Computed values

Crystal	Symmetry	System	Method	Remark	Result	lab value
tetragonal Ni2RhTa	P4/mmm	-	r2SCAN	-	mean atomic volume 12.9 Å³/atom	-
beta-Ga2O3	C2/m	-	PET-MAD-S 1.6 (machine-learned potential)	-	mean atomic volume 10.5 Å³/atom	volume 10.44 Å³/atom (273 K, diffraction)
YTlPbI6	P312	-	PBEsol	-	elastic stiffness c13 10.21 GPa; elastic stiffness c33 14.48 GPa; elastic stiffness c44 5.77 GPa; νH 0.360; polycrystalline longitudinal elastic wave velocity vl 1.939 km s⁻¹; transverse sound velocity vt of the polycrystalline aggregate 0.907 km s⁻¹	-
orthorhombic ordered Si0.5Ge0.125Sn0.375	Pmm2	-	HISS	-	mean atomic volume 25.0 Å³/atom	-
monoclinic HgAg2GeSe3Te	Cm	-	HSE06	-	calculated band gap Eg 0.39 eV	-
monoclinic ScGaGe2O7	C2	-	LDA	doubtful	reciprocal of the direction-averaged inverse hole effective mass 1.457 m_e	-
tetragonal Mo2TiCN2	I4mm	-	HSE06	doubtful: it includes the strain energy of another functional's geometry	ΔEf -0.57 eV/atom	-
rhombohedral Zn3HgMgS5	R3m	-	PET-OMat-S+D3(BJ) (machine-learned potential)	-	Hill-averaged shear modulus GH 24.81 GPa; modulus of elasticity (Hill average) 66.30 GPa; elastic stiffness c11 99.15 GPa; elastic stiffness c12 51.72 GPa; elastic stiffness c13 45.79 GPa; elastic stiffness c33 123.2 GPa	-
Y8Si5C	I-4	+2.4% biaxial strain in the (001) plane	PBEsol	-	minimum optical phonon frequency ω_min at the Γ point (imaginary modes negative) 28.18 1/cm	-
monoclinic Zn3Cd2MgS6	Cm	-	PBEsol	-	compression modulus 67 GPa	-
NaAgPtH6	P312	-	TASK	-	calculated band gap Eg 2.72 eV	-
rhombohedral PbB2SiO6	R-3	-	MACE-MPA-0 (machine-learned potential)	-	mean atomic volume 10.6 Å³/atom	-